When HgIn4Te3 (mercury indium telluride) in I4/mcm, #140 is calculated with r²SCAN+rVV10, with independent particles, the Im(ñ) of the film at 365 nm is 3.58 and the refractive index n of the film at 365 nm is 1.92.
When tetragonal lead titanate is calculated with r2SCAN, the density is 7.60 g/cc, the E_compound − E_competing phases is -27 meV/atom and the cohesive energy (E_coh) is 5.75 eV per atom. In the lab, it shows a density of 7.9 g/cm³ (single crystal).
We ran Meep, on r²SCAN on Ba3Pd4Tl4 intermetallic in Immm, #71 and found that its 365 nm extinction ratio as a wire-grid polarizer is 22.8 dB and its WGP transmittance at 365 nm is 66 %.
We ran r2SCAN on Fe5Ir3 intermetallic in P4/mmm, #123 and found that its density is 13.45 g/cc, its E_compound − E_competing phases is 13 meV/atom, its cohesive energy (E_coh) is 5.76 eV per atom and its DOS at E_F is 0.28 per eV per atom.
When yttrium oxyselenide in I4/mmm, #139 is calculated with r²SCAN+rVV10, the enthalpy of formation is -3.42 eV per atom.
We ran r²SCAN+U on NaMn2Mo2O10H3 in C2/m, #12 and found that its modulus of rigidity (G) is 29 GPa and its elastic modulus is 74 GPa.
When Rh2SnSb (rhodium tin antimonide) in Pmc21, #26 is calculated with r²SCAN+rVV10, for the best-conducting or the mean polarisation (remark: above a zero of ε1 at 0.71 eV that is too damped to count), the lowest plasmon energy (best-conducting or mean polarization) is 17.89 eV.
When CdZn4Se5 in I-4m2 is calculated with HSE06, the calculated minimum direct band gap is 2.06 eV, the calculated band gap including spin-orbit coupling is 1.92 eV, the density is 5.26 g/cc and the E_compound − E_competing phases is 8 meV/atom. Experimentally, Cd0.2Zn0.8Se (alloy, zincblende, F-43m) has a band gap of 2.37 eV (film, 300 K, spectroscopic ellipsometry).
When PtSnSe (platinum tin selenide) in P213, #198 is calculated with vdW-DF3-opt2, the volume per atom is 21.1 Å³/atom.
We ran Boltzmann equation in r²SCAN+rVV10 on rhombohedral antimony telluride in R-3m, #166 and found that its off-diagonal share of the lattice thermal conductivity at 300 K from r2SCAN Boltzmann transport is 9.71 %, its r2SCAN+rVV10 anisotropy ratio (max/min) of the lattice thermal conductivity at 300 K is 2.87, its lowest directional κ_L at 300 K (r2SCAN, phonon BTE) is 0.71 W/m-K, its r2SCAN+vdW average phonon linewidth-to-frequency ratio at 300 K is 3.2 % and its average lattice thermal conductivity at 300 K from the Boltzmann transport equation with r2SCAN is 1.60 W/m-K. Experiment gives Sb2Te3 (R-3m) a thermal conductivity of 2.4 W/(m K) (tetradymite, 300 K).
When MgZn2Se3 (magnesium zinc selenide) in Cmc21, #36 (temperature: 600, bands: hse06, carriers: electrons, doping: 19) is calculated with AMSET without the carriers' screening of phonons (r²SCAN's bands fitted to HSE06's, with spin-orbit coupling), the μ_e (AMSET, 600 K) is 102 cm²/Vs, the AMSET-calculated n-type mobility at 600 K along the axis with the second-highest mobility is 104 cm²/Vs, the POP share of the total electron scattering rate at 600 K (pure crystal) is 96 %, the electron POP scattering rate at 600 K (undoped crystal) is 92.9 per ps, the μ_e (n = 10¹⁹ cm⁻³, 600 K, AMSET) is 77 cm²/Vs and the AMSET n-type conductivity at 600 K for n = 10¹⁹ cm⁻³ is 123 S/cm.
When Ca3SnSe4 (calcium tin selenide) in P4/mmm, #123 is calculated with r²SCAN+rVV10, the total magnetic moment per atom is 0.00 μB per atom.
We ran r2SCAN on Sr2YO3 (strontium yttrium oxide) in Immm, #71 and found that its modulus of rigidity (G) is 72 GPa and its elastic modulus is 177 GPa.
We ran BSE on r²SCAN on ZnSb2F8 in C2/m, #12 (element: F, site: F2) and found that its E_CBM − E_peak for the first F K-edge XANES peak (BSE) is 1.9 eV and its X-ray linear dichroism (XLD) at the fluorine K edge is 3.99 Mb.
When strontium zinc oxide in Pnma, #62 is calculated with ensemble Monte Carlo (on r²SCAN's valleys corrected by HSE06), the electron velocity roll-off from the peak field E_p to 2E_p is 28 %, the peak drift velocity v_p of electrons is 2.01 10⁷ cm/s, the electric field to reach 90% of the maximum electron drift velocity is 340 kV/cm, the longitudinal electron mobility (∥ E, Monte Carlo) is 130 cm²/Vs, the field strength at which the electron drift velocity v_d peaks is 460 kV/cm and the ensemble-averaged electron energy at a field strength of 300 kV/cm is 0.134 eV.
We ran the Bethe-Salpeter equation for an X-ray absorption spectrum (on r²SCAN's bands) on RbBS2 in R-3c, #167 (remark: at one of S's 2 sites) and found that its σ_abs at the first S K-edge XAS peak (BSE) is 0.13 Mb.
When Cu2BeSiS4 in I-42m, #121 is calculated with r²SCAN's bands fitted to HSE06's (with spin-orbit coupling), the HSE06+SOC band gap of the bands used is 2.70 eV.
When FeCo2 intermetallic in P4/mmm, #123 is calculated with r2SCAN, the minimum plasma energy ħω_p over all directions is 6.81 eV, the largest plasma energy ħω_p along any direction is 7.07 eV, the ω_p,a is 6.81 eV, the plasma energy along the b direction is 6.81 eV, the plasma energy along the c direction is 7.07 eV and the Fermi velocity (RMS average) is 5.31 10⁵ m/s.
When NaScGe2O6 pyroxene is calculated with HSE06, the calculated VBM–CBM gap is 5.63 eV.
We ran r²SCAN+rVV10 on Ba3SiBr2 in Immm and found that its calculated VBM–CBM gap is 0.00 eV.
We ran r2SCAN on the (11-1) facet of Ca5Au2 intermetallic in C2/c, #15 and found that its WF is 2.83 eV.
When the (310) facet of Sm3Au3Bi4 intermetallic in I-43d, #220 is calculated with r2SCAN, the surface energy σ is 0.82 J m⁻².
We ran PBEsol on ScTi2N3 (scandium titanium nitride) in C2/m, #12 and found that its phonon-limited resistivity along the most conductive direction at 300 K is 16.32 uOhm cm, its electrical resistivity anisotropy ratio (max/min) is 1.33, its phonon-limited electrical resistivity at 77 K from the Ziman formula is 1.16 uOhm cm, its temperature coefficient of resistivity (TCR) due to electron-phonon scattering at 300 K is 0.468 % per K, its electron momentum relaxation time at 300 K (Drude model) is 8.4 fs and its Drude plasma frequency ω_p from PBEsol is 5.53 eV.
We ran PBE0 on CsCl-type thallium chloride and found that its enthalpy of formation is -1.05 eV per atom. Experimentally, it has a formation enthalpy of -48.6 kcal/mol (298 K).